Simulation summary

LuYAl2O6 [P4/mmm] by AM05 => calculated smallest direct gap 3.535 eV
BN [P6̄m2, no. 187], biaxially strained by +4.5% in the (0001) plane by rev-vdW-DF2 => calculated smallest direct gap 4.042 eV [measured: BN (hexagonal (layered), P63/mmc): smallest direct gap 6.42 eV (film, 300 K, photocurrent excitation spectroscopy)]
InGa₂P₃ [R3, no. 146], P = 1.5 GPa by TASK => calculated smallest direct gap 1.912 eV
Al4Sb3As [P-43m] by GW (G0W0@PBE) => calculated smallest direct gap 1.463 eV
Fe₂TiO₅ [Cmc2₁, no. 36], ε_[100] = +3%, uniaxial by revPBE => calculated smallest direct gap 0.849 eV [measured: unstrained Fe2TiO5 (alloy, Cmcm): smallest direct gap 2.16 eV (diffuse reflectance)]
InGaS₃ [R3̄, no. 148] by HSE06@PBE => calculated smallest direct gap 1.303 eV [measured: InGaS3 (P61): band gap 2.73 eV (imaging spectroscopic ellipsometry)]
ordered In₀.₅Ga₀.₅P₀.₅As₀.₅ [R3m, no. 160], biaxially strained by +0.5% in the (0001) plane by DFT-PBE => calculated smallest direct gap 0.146 eV
ordered Mg₀.₅Zn₀.₅O [R3m, no. 160], biaxially strained by +2.4% in the (0001) plane by DFT (LDA) => calculated smallest direct gap 1.820 eV [measured: Mg0.5Zn0.5O (alloy, P63mc): band gap 4.5 eV (film)]